C5H4Br2CuN (P21/c): theory against experiment

Volume
- calculated, r²SCAN+rVV10: 13.15 Å³/atom
- experiment: 13.69 Å³/atom (298 K, diffraction)